## SnGe3Si2N8 (Pm), neutral Sn on the Si site (Sn(Si)) (site 1 of 2), 28-atom supercell
HSE06@PBE results
theoretical largest gap near EF: 3.193 eV
theoretical E_LUMO − E_HOMO: 3.193 eV

## LaB2O4Cl (P-1), N substituting for O (site 3 of 4), 1 in 16
MS2 results
theoretical largest gap near EF: 3.074 eV
theoretical E_LUMO − E_HOMO: 1.415 eV

## chalcopyrite zinc germanium arsenide, neutral vacant Zn site (Vac(Zn)), 32-atom supercell
DFT-PBEsol results
theoretical largest gap near EF: 0.256 eV
theoretical E_LUMO − E_HOMO: 0.000 eV
lab value: undoped ZnGeAs2 (I-42d): band gap = 1.15 eV

## LaBi2O4Cl (P4/mmm)
PBEsol+D3(BJ) results
theoretical largest gap near EF: 1.159 eV
theoretical E_LUMO − E_HOMO: 1.159 eV
lab value: LaBi2O4Cl (P21/c): band gap = 2.79 eV (powder, optical absorption edge)

## SnSiO4 (Cmmm)
LAK results
theoretical largest gap near EF: 2.908 eV
theoretical E_LUMO − E_HOMO: 2.908 eV

## Li2O (Fm-3m), neutral O interstitial, 48-atom cell
PBE0 results
theoretical largest gap near EF: 6.751 eV
theoretical E_LUMO − E_HOMO: 6.751 eV
lab value: undoped Li2O (Fm-3m): band gap = 8.0 eV (single crystal)

## GaAlS3 (C2/m)
DFT-PBE results
theoretical largest gap near EF: 1.315 eV
theoretical E_LUMO − E_HOMO: 1.315 eV

## rock-salt PbTe (Fm-3m), neutral Pb vacancy, 32-atom cell
DFT-PBE results
remark: doubtful: the moment doesn't fit the electron count, so bands are partly filled on this k-mesh
theoretical largest gap near EF: 0.751 eV
theoretical E_LUMO − E_HOMO: 0.000 eV
lab value: undoped PbTe (Fm-3m): band gap = 0.31 eV (direct)

## InGa3N4 (P3m1), Sn atom occupying a Ga lattice site (Sn(Ga)) (site 3 of 3), 1 out of 12
DFT-PBEsol results
theoretical largest gap near EF: 0.470 eV
theoretical E_LUMO − E_HOMO: 0.000 eV
lab value: In0.25Ga0.75N (alloy, wurtzite, P63mc): band gap = 2.71 eV (film, spectroscopic ellipsometry)

## Ge4S2TeSe (Pm), neutral Ge on the Se site (Ge(Se)), 32-atom supercell
DFT-HSE06 results
theoretical largest gap near EF: 0.446 eV
theoretical E_LUMO − E_HOMO: 0.259 eV

## YSb (F-43m), Zr substituting for Y, 1 in 16
DFT-PBEsol results
theoretical largest gap near EF: 1.262 eV
theoretical E_LUMO − E_HOMO: 0.000 eV

## WMoS2Se2 (P-6m2)
DFT (LDA) results
theoretical largest gap near EF: 0.577 eV
theoretical E_LUMO − E_HOMO: 0.577 eV
lab value: WMoS2Se2 (alloy, P63/mmc): optical gap = 1.74 eV (nanostructure, UV-Vis absorbance)

## Ga7P6As (Cm)
HSE06@PBE results
theoretical largest gap near EF: 2.118 eV
theoretical E_LUMO − E_HOMO: 2.118 eV

## WMo2S6 (Cm), neutral Mo vacancy (site 2 of 2), 27-atom cell
DFT-PBE results
remark: doubtful: the moment doesn't fit the electron count, so bands are partly filled on this k-mesh
theoretical largest gap near EF: 0.562 eV
theoretical E_LUMO − E_HOMO: 0.000 eV

## CsCl-type potassium bromide, Te atom occupying a Br lattice site (Te(Br)), 1 out of 16
PBEsol+D3(BJ) results
theoretical largest gap near EF: 2.878 eV
theoretical E_LUMO − E_HOMO: 0.000 eV
lab value: undoped KBr (Fm-3m): band gap = 7.4 eV

## InGa2N3 (P63mc)
DFT (LDA) results
theoretical largest gap near EF: 0.586 eV
theoretical E_LUMO − E_HOMO: 0.586 eV

## BaNa2S2 (P-3m1), neutral vacant Na site (Vac(Na)), 30-atom supercell
DFT-PBEsol results
theoretical largest gap near EF: 2.979 eV
theoretical E_LUMO − E_HOMO: 0.000 eV

## orthorhombic magnesium silicon nitride, neutral vacant Mg site (Vac(Mg)), 32-atom supercell
DFT-PBEsol results
theoretical largest gap near EF: 3.521 eV
theoretical E_LUMO − E_HOMO: 0.000 eV
lab value: undoped MgSiN2 (wurtzite-type superstructure, orthorhombic, Pna21): band gap = 5.6 eV (powder, X-ray absorption and emission spectroscopy)

## hexagonal La2O2S (P-3m1), neutral La vacancy, 30-atom cell
HSE03 results
theoretical largest gap near EF: 3.507 eV
theoretical E_LUMO − E_HOMO: 0.000 eV
cell spin magnetic moment: 3 Bohr magnetons
maximum site-projected spin moment: 0.302 Bohr magnetons

## 2H-zinc sulfide
HSE06@PBE results
theoretical largest gap near EF: 3.477 eV
theoretical E_LUMO − E_HOMO: 3.477 eV
lab value: band gap = 3.91 eV (2H, 2 K, gap at Gamma)

## Ti3N2O3 (Cm), Nb atom occupying a Ti lattice site (Nb(Ti)) (site 5 of 6), dopant: Nb, 8.33%
DFT-r2SCAN results
theoretical largest gap near EF: 1.991 eV
theoretical E_LUMO − E_HOMO: 0.000 eV

## Pb2CdS2Se (P-3m1)
LAK results
theoretical largest gap near EF: 1.168 eV
theoretical E_LUMO − E_HOMO: 1.168 eV

## 4H-silicon carbide (P63mc), Al atom occupying a Si lattice site (Al(Si)) (site 1 of 2), 1 out of 16
DFT (LDA) results
theoretical largest gap near EF: 2.092 eV
theoretical E_LUMO − E_HOMO: 0.000 eV
lab value: undoped SiC (4H, P63mc): band gap = 3.23 eV (300 K)

## alpha-quartz beryllium fluoride (P3121), O atom occupying a F lattice site (O(F)), dopant: O, 16.7%
DFT-r2SCAN results
theoretical largest gap near EF: 5.586 eV
theoretical E_LUMO − E_HOMO: 2.164 eV